| compound | symmetry | theory | result | experiment |
|---|---|---|---|---|
| γ-Sr2GeSe4 | - | HSE06 | calculated least direct gap 2.70 eV; calculated band gap with spin-orbit coupling 2.63 eV | band gap 2.0 eV (optical) |
| ThCeSr2N4 | P2/m | r2SCAN | field gradient Vzz (Ce) 15.5 ×10²¹ V/m²; field gradient's asymmetry (Ce) 0.06; field gradient Vzz (Th) 39.1 ×10²¹ V/m²; field gradient's asymmetry (Th) 0.10; quadrupole coupling size (Th) 2939 MHz; highest NQR line (Th) 880 MHz | - |
| KAu4In2 | I4/mcm | r2SCAN | resistivity times mean free path along worst axis 29.0 ×10⁻¹⁶ Ω m² | - |
| NbY3O7 | C2221 | r2SCAN | bulk modulus 146 GPa | - |
| V2ZnO6 | P-31m | r2SCAN + spin-orbit coupling | r2SCAN gap with the coupling 1.75 eV | V2ZnO6 (C2/m): band gap 2.09 eV (powder, diffuse reflectance) |
| Ni2UO10P2 | C2/m | r2SCAN+U | formation energy -2.4 eV/atom | - |
| Ir5LaSi2 | Immm | r2SCAN | reflectance (450 nm) 51 %; reflectance (550 nm) 54 %; reflectance (633 nm) 56 %; reflectance (650 nm) 56 % | - |
| LaSrO2Br | Cmcm | r2SCAN | energy above hull 14 meV/atom; cohesive energy 5.72 eV/atom; density 4.92 g/cm³ | - |
| Ag2PdSr4 | C2/m | r2SCAN | reflectance (450 nm) 52 %; reflectance (550 nm) 59 %; reflectance (633 nm) 62 %; reflectance (650 nm) 63 % | - |
| CaCr3O13P3 | P21/m | r2SCAN+U | mean electron effective mass 3.40 m_e | - |
| chalcopyrite AlCuS2 | - | r2SCAN shifted to the HSE06 gap | refractive index at long wavelengths 2.37; electronic permittivity 5.60; refractive index at 589 nm 2.47; birefringence at long wavelengths 0.018; birefringence at 589 nm 0.019; Abbe number 17 | refractive index 2.4 (chalcopyrite) |
| NpS2Br2 | C2/m | r2SCAN+rVV10 | hole density of states mass 9.5 m_e; effective density of valence states at 300 K 7.4e+20 per cm³; distance to the next valence band of its spin 0.03 eV | - |